DFT results

Q: What does a fit to the RPA's screening (on r2SCAN's bands) give for ordered GeTe0.75Se0.25 (R3m)?
A: The inverse range of the screening is 1.20 Å⁻¹.

Task: estimate the r²SCAN result for a (010) slab of IrCuO4 (Cmmm).
Answer: surface energy 0.62 J/m²

Task: estimate the HSE06 with spin-orbit coupling where it matters, over all directions result for LiNbO3-type magnesium metastannate.
Answer: mean electron mass 0.33 electron masses

Task: estimate the r2SCAN+rVV10 result for BiPbS2F (P4/nmm).
Answer: theoretical band gap 1.24 eV

Q: What does r²SCAN give for the (211) surface of Sc3Si2 (P4/mbm)?
A: The adsorption energy of whole NH3 in r2SCAN is -1.40 eV.

Task: estimate the r²SCAN result for ordered Ge0.125Si0.875 (P-43m).
Answer: shear modulus 67 GPa and Young's modulus 163 GPa

Q: What does r²SCAN give for Zr32GeTe31 (Cm)?
A: The shear modulus is 49 GPa and the Young's modulus is 126 GPa.

Q: What does r²SCAN give for a (100) slab of Cu8Ge (I4/mmm)?
A: The work function is 4.70 eV.

Q: What does r²SCAN give for α-tantalum hemicarbide?
A: The surface energy of the lowest termination of the easiest face is 3.13 J/m² and the work function of the lowest termination of the easiest face is 4.95 eV.

Q: What does vdW-DF3-opt2 give for 3R-tantalum disulfide?
A: The net moment is 0.00 μB per atom.

Task: estimate the r²SCAN result for Al4CoU2Ge2 (I4/mmm).
Answer: largest atomic moment 2.35 μB, magnetisation 0.00 T, size of the spin polarisation at Fermi level 0.00 % and lead of parallel spins over the best other order -61 meV per magnetic atom

Task: estimate the r²SCAN result for Ti5TaC6 (C2/m).
Answer: energy of formation -0.98 eV per atom

Task: estimate the derived from a search for surface states (r2SCAN) result for Au2BaO4 (I4_1/a) (remark: may differ on a face or cut of like energy).
Answer: share of the crystal's semilocal gap that the face keeps 77 %

Task: estimate the GW (G0W0 from r2SCAN) result for Bi3SbO7 (P-1) (start: r²SCAN).
Answer: theoretical band gap 3.99 eV
In experiments on Bi3SbO7 (P-1), the band gap is 2.71 eV (powder, UV-vis diffuse reflectance).

Task: estimate the r2SCAN+rVV10 result for LiZnP (F-43m).
Answer: shear modulus 58 GPa and Young's modulus 138 GPa

Q: What does the study of doping limits (r2SCAN+rVV10, against HSE06's band edges) give for CdMg2Se3 (Cc)?
A: The n-type doping limit below the conduction-band bottom is -0.30 eV and the p-type doping limit above the valence-band top is 0.25 eV.

Q: What does r²SCAN give for a (11-1) slab of ordered Zn2Zr0.125Ti0.875O4 (C2/m)?
A: The surface energy is 1.26 J/m².

Q: What does r²SCAN give for Rh36Ni23HfLa12 (P-6m2)?
A: The volume is 16.1 Å³ per atom.

Task: estimate the r2SCAN+rVV10 result for Pb4PdRh (I422).
Answer: theoretical band gap 0.00 eV

Task: estimate the r²SCAN result for ReInSrO6 (P-31c).
Answer: density 6.11 g/cm³, energy above competing phases 120 meV/atom and cohesive energy 5.30 eV/atom

Q: What does r²SCAN give for Fe3Ni3Pt2 (Pmmm)?
A: The largest atomic moment is 3.28 μB, the magnetisation is 1.47 T, the size of the spin polarisation at Fermi level is 42 % and the lead of parallel spins over the best other order is 62 meV per magnetic atom.

Task: estimate the r²SCAN result for a (015) slab of Cu4La3Si4 (Immm).
Answer: surface energy 1.29 J/m²

Q: What does r²SCAN give for Ti47ReIn16 (Cm)?
A: The density is 6.08 g/cm³, the energy above competing phases is 17 meV/atom, the cohesive energy is 4.35 eV/atom and the states at Fermi level is 0.68 per eV per atom.

Q: What does r²SCAN give for orthorhombic CoMnSi?
A: The bulk modulus is 168 GPa.